DFT results

Cs₂OsO₅ (P6₃/mmc) was studied in the learned potential PET-MAD, where its MLIP-only relaxed energy of the most stable alternative structure found minus that of the crystal equals -25 meV atom⁻¹. MoRhGe (P6̄2m) was studied in r²SCAN, where its E_form equals -0.21 eV per atom. WMoOBr₃Cl₄ (P1) was studied in r2SCAN+rVV10, where its net magnetic moment μ equals 0.30 Bohr magnetons per atom. Within DD-r2SCANH with spin-orbit coupling, Rb(ClO₄)He (F4̄3m) is found to have a DD-r²SCANH direct–fundamental gap difference Eg,dir − Eg of 0.00 eV. V₈O₉ (Cm) was studied in r2SCAN+U, where its calculated band gap Eg equals 0.37 eV. Within r²SCAN, KTaO₃ (potassium tantalum oxide) (R3̄) is found to have an E_form of -2.89 eV per atom. Experiment gives KTaO3 (perovskite, Pm-3m) a formation enthalpy of -1408 kJ/mol (powder, calorimetry). CaMnBi₂ (P4/nmm) was studied in r²SCAN, where its calculated density equals 7.52 g/cm³, its E_coh equals 2.98 eV per atom and its Fermi-level density of states equals 0.238 per eV per atom. Ti₃Nb₂BSb₃ (P6₃/mcm) was studied in r²SCAN, where its calculated density equals 7.52 g/cm³, its E_coh equals 5.02 eV per atom and its Fermi-level density of states equals 0.74 per eV per atom.